Q: What does MACE-MPA-0 (machine-learned potential) give for tetragonal BaPbTi2O6 (space group I4mm) (remark: doubtful: it relaxed to a cell whose proportions differ from the given one's by over 8%)?
A: The volume is 13.8 Å³ per atom.

Q: What does r²SCAN give for SiSn (space group R3m)?
A: The volume is 27.2 Å³ per atom.

Q: What does CHGNet 0.3.0 (machine-learned potential) give for Si2GeO6 (space group C222) (+1.5% biaxial strain in the (100) plane)?
A: The volume is 15.1 Å³ per atom.

Task: estimate the PBEsol result for ScPb2SbO6 (space group P4/mmm) (P4/mmm order with 67% unlike pairs).
Answer: volume 13.3 Å³ per atom

Task: estimate the SevenNet-l3i5 (machine-learned potential) result for orthorhombic RuCuAl4 (space group Cmmm) (-1.5% (100) biaxial strain).
Answer: volume 13.9 Å³ per atom

Task: estimate the MEAM (force field) result for hcp Li (space group P63/mmc) (+1.2% biaxial strain in the (11-20) plane).
Answer: volume 21.6 Å³ per atom
When unstrained Li (P63/mmc) is measured, the volume is 21.34 Å³/atom (78 K, diffraction).

Task: estimate the LDA result for Be5Sc (space group P6/mmm) (-1% biaxial strain in the (0001) plane).
Answer: volume 9.8 Å³ per atom

Q: What does r²SCAN give for tetragonal CaSn3Se2S2 (space group P4/mmm) (-2% (001) biaxial strain)?
A: The volume is 24.8 Å³ per atom.

Q: What does r²SCAN give for cubic LuRu3C (space group Pm-3m) (-1.2% (110) biaxial strain)?
A: The volume is 13.6 Å³ per atom.

Task: estimate the PBE result for tetragonal RbScRu2O6 (space group P4/mmm).
Answer: volume 11.9 Å³ per atom

Q: What does r²SCAN give for cubic Ba2HfRuO6 (space group Fm-3m) (+1.5% [001] uniaxial strain)?
A: The volume is 13.7 Å³ per atom.

Task: estimate the PBEsol result for SnCO4 (space group C2) (at 7.5 GPa).
Answer: volume 9.9 Å³ per atom

Q: What does PBE give for rhombohedral Ca2TiSnO6 (space group R3m)?
A: The volume is 12.7 Å³ per atom.

Q: What does PBEsol give for tetragonal BiCoS3 (space group P4mm) (-2% [001] uniaxial strain)?
A: The volume is 19.4 Å³ per atom.

Q: What does r²SCAN give for rutile-type WO2?
A: The volume is 11.0 Å³ per atom.
Experiment gives WO2 (P21/c) a volume of 11.09 Å³/atom (diffraction).

Task: estimate the PBE result for rhombohedral ordered ZnSn0.5Ge0.5O3 (space group R3).
Answer: volume 10.8 Å³ per atom

Q: What does r²SCAN give for bromargyrite (AgBr) (-1% (111) biaxial strain)?
A: The volume is 24.0 Å³ per atom.
Experiment gives unstrained AgBr (Fm-3m) a volume of 24.04 Å³/atom (diffraction).

Task: estimate the PBEsol result for hcp Ag (space group P6_3/mmc).
Answer: volume 16.7 Å³ per atom
In the lab, it shows a volume of 17.81 Å³/atom (diffraction).

Q: What does MEAM (force field) give for L10 FePt (space group P4/mmm) (-1.6% (001) biaxial strain)?
A: The volume is 13.2 Å³ per atom.
When unstrained FePt (P4/mmm) is measured, the volume is 13.70 Å³/atom (diffraction).

Q: What does r²SCAN give for monoclinic ordered Ta0.5Nb0.5O2 (space group P2_1/c) (-3% [100] uniaxial strain)?
A: The volume is 11.7 Å³ per atom.

Q: What does PBE give for tetragonal Li2MgBi (space group P4/mmm)?
A: The volume is 21.2 Å³ per atom.

Q: What does LDA give for tetragonal ordered Sn0.5Ge0.5S (space group P4mm)?
A: The volume is 21.5 Å³ per atom.

Q: What does PBEsol give for tetragonal Pb3Ti2SnO9 (space group P4mm) (+2% (100) biaxial strain)?
A: The volume is 13.2 Å³ per atom.

Q: What does r²SCAN give for Ta3AlC2 MAX phase?
A: The volume is 13.2 Å³ per atom.
When it is measured, the volume is 13.18 Å³/atom (293 K, diffraction).